DFT results

- GaPt2SrTi (I-4m2), (001) biaxial strain, ε = -1%: r²SCAN length of lattice vector a 4.127 angstrom, c 11.70 angstrom, mass per unit volume 9.925 g/cm^3, average distance from each atom to its closest neighbor 2.713 angstrom, shortest bond length from Ga to its first coordination sphere 2.586 angstrom, distance from gallium to the furthest atom in its first coordination sphere 2.586 angstrom
- orthorhombic AgAlO2, under uniaxial strain of +3% in the [001] direction: PET-OMat-S (machine-learned potential) mean atomic volume 13.2 Å^3/atom [experiment: unstrained AgAlO2 (Pna21): volume = 12.73 Å³/atom (diffraction)]
- HgPb2S3 (C2/m): HSE mean atomic volume 26.0 Å^3/atom
- Al2GaInP4 (P-42m): PBEsol on HSE06 bands + spin-orbit coupling one-third of the trace of the hole mobility tensor at room temperature 137.2 cm2/V·s, hole mobility perpendicular to the c axis at room temperature 142.8 cm2/V·s, hole mobility along the c axis at room temperature 126.0 cm2/V·s, 300 K mobility of holes in the loading direction 126.0 cm2/V·s, average μh normal to the stress axis at room temperature 142.8 cm2/V·s
- AlIn2N4Sc (I-4): GGA-PBEsol θD^el 458.8 K
- BiSbO4 (I41/a): AM05 CBM effective mass 0.70 mₑ
- Bi6O8S (R-3): SevenNet-0 (machine-learned potential) elastic tensor component C44 12.91 GPa, νH 0.168, longitudinal wave speed cL in a polycrystal 2.214 km/s, vt (polycrystal) 1.399 km/s, θD^el 172.1 K
- CoNbSi (F-43m): GGA-PBEsol CBM effective mass 0.21 mₑ
- LiNbO3 (P4mm): HSE length of lattice vector a 3.883 angstrom, c 4.117 angstrom, mass per unit volume 3.954 g/cm^3, average distance from each atom to its closest neighbor 1.909 angstrom, min. NN distance for Nb 1.764 angstrom [experiment: LiNbO3 (trigonal, R3c): density = 4.64 g/cm³ (X-ray density)]
- Cl4Po3Te (Cm): r2SCAN+D3(BJ) mass per unit volume 6.014 g/cm^3, average distance from each atom to its closest neighbor 2.696 angstrom, length of lattice vector a 13.79 angstrom, lattice parameter b 4.198 angstrom, c 10.52 angstrom, lattice parameter β (conventional cell) 125.7 degrees
- PbSSeSn (Pmm2), (100) biaxial strain, ε = +2%: r2SCAN+rVV10+SOC mean atomic volume 27.4 Å^3/atom
- Ba2AgAuO4 (C2/m): r2SCAN+D4 (remark: doubtful) static k value 16.6
- CaGaN3Sr2 (P4/mmm): r2SCAN0 computed band gap 1.22 eV
- In5AsSb4 (I-4m2): GGA-PBEsol elastic tensor component C44 27.90 GPa, νH 0.295, HV (empirical estimate) 3.217 GPa, longitudinal wave speed cL in a polycrystal 3.595 km/s, vt (polycrystal) 1.939 km/s, θD^el 200.3 K
- C4GeMoW2 (P3m1), (11-20) biaxial strain, ε = +1%: r²SCAN lattice strain perpendicular to the (11-20) planes -1.050 %
- Ge2Pb3Si (Imm2): r²SCAN mean atomic volume 31.0 Å^3/atom